T′-type La3Ni2O6: calculated and measured properties

Lattice constant c: calculated: DFT-PBEsol 19.36 Å; DFT (r2SCAN) 19.5 Å | expt.: 19.315 Å (298 K, diffraction)
Volume: calculated: HSEsol 13.29 Å³/atom; DFT (r2SCAN) 13.73 Å³/atom; BEEF-vdW 14.18 Å³/atom; PET-OMat-S (machine-learned potential) 14.19 Å³/atom; DFT-PBEsol 13.36 Å³/atom; DFT-PBE 14.03 Å³/atom; PET-MAD-S 1.6 (machine-learned potential) 13.57 Å³/atom; hybrid DFT (HSE06) 13.67 Å³/atom; MACE-MPA-0 (machine-learned potential) 14.63 Å³/atom; r2SCAN+U 13.85 Å³/atom; SevenNet-0 (machine-learned potential) 14.06 Å³/atom; vdW-DF3-opt2 13.67 Å³/atom | expt.: 13.83 Å³/atom (298 K, diffraction)
Lattice constant a: calculated: DFT-PBEsol 3.897 Å; DFT (r2SCAN) 3.932 Å | expt.: 3.969 Å (298 K, diffraction)